DFT results

monoclinic sodium nickelate by optB86b-vdW => lattice parameter a 5.403 Å, b 2.844 Å, unit cell dimension c 5.546 Å, angle between the a and c axes 111.05 ° [observed: a = 5.321, b = 2.844, c = 5.582 Å (powder diffraction, on the paper's own axes)]
Ce3Ga3Ge2O10S3 [P-62c] by vdW-DF3-opt2 => lattice parameter a 10.113 Å, unit cell dimension c 7.375 Å
wurtz-stannite AgCd2GaS4 by OFR2 => lattice parameter a 8.114 Å, b 6.885 Å, unit cell dimension c 6.594 Å [observed: a = 8.139, b = 6.939, c = 6.601 Å (on the paper's own axes)]
double perovskite Sr2CaWO6 [No. 14] by B3LYP => lattice parameter a 5.799 Å, b 5.932 Å, unit cell dimension c 10.100 Å, angle between the a and c axes 125.17 ° [observed: a = 5.77, b = 5.854 Å (powder X-ray diffraction, on the paper's own axes)]
tetragonal Na2ZnGe2Se6 [No. 140] by rVV10 => lattice parameter a 7.844 Å, unit cell dimension c 19.091 Å [observed: a = 7.757, c = 18.734 Å (293 K, diffraction)]
monoclinic Tl3CuNb2Se12 [No. 14] by r2SCANh => lattice parameter a 9.806 Å, b 13.594 Å, unit cell dimension c 17.070 Å, angle between the a and c axes 118.29 °
orthorhombic Mg2GeSe4 [No. 62] by DFT (PBE) => lattice parameter a 13.623 Å, b 7.941 Å, unit cell dimension c 6.386 Å
L21 Pd2ZrSn by rVV10 => lattice parameter a 6.685 Å [observed: a = 6.561 Å (cubic MnCu2Al-type full Heusler, 300 K, powder XRD)]
rock-salt PbSe [Fm-3m] by vdW-DF-cx => lattice parameter a 6.115 Å [observed: a = 6.147 Å (300 K)]
orthorhombic Tl2Cu2SnS4 [No. 72] by LAK => lattice parameter a 5.444 Å, b 11.737 Å, unit cell dimension c 13.926 Å [observed: a = 5.379, b = 11.268, c = 13.413 Å (175 K, diffraction, on the paper's own axes)]
rhombohedral S [R-3] by r2SCAN meta-GGA => lattice parameter a 10.913 Å, unit cell dimension c 4.439 Å [observed: a = 10.818, c = 4.28 Å (rhombohedral S6, hexagonal axes)]
TbScO3 [Pnma] by r2SCAN meta-GGA => lattice parameter a 5.726 Å, b 7.915 Å, unit cell dimension c 5.434 Å [observed: a = 5.73, b = 7.916, c = 5.464 Å (orthorhombic perovskite, Pnma setting, powder X-ray diffraction, on the paper's own axes)]
In4Te3 [Pnnm] by optB88-vdW => lattice parameter a 13.006 Å, b 15.936 Å, unit cell dimension c 4.514 Å [observed: a = 12.756, b = 15.63, c = 4.441 Å (diffraction, on the paper's own axes)]
tetragonal AuI (gold monoiodide) [No. 138] by r2SCAN meta-GGA => lattice parameter a 4.398 Å, unit cell dimension c 14.343 Å [observed: a = 4.36 Å (AuI type, tetragonal)]
forsterite (Mg2SiO4) [Pnma] by AM05 => lattice parameter a 10.249 Å, b 6.006 Å, unit cell dimension c 4.771 Å [observed: a = 10.196 Å (298 K, powder XRD, on the paper's own axes)]
α-tantalum hemicarbide [No. 164] by r2SCAN0 => lattice parameter a 3.102 Å, unit cell dimension c 4.914 Å [observed: a = 3.105, c = 4.944 Å (hcp)]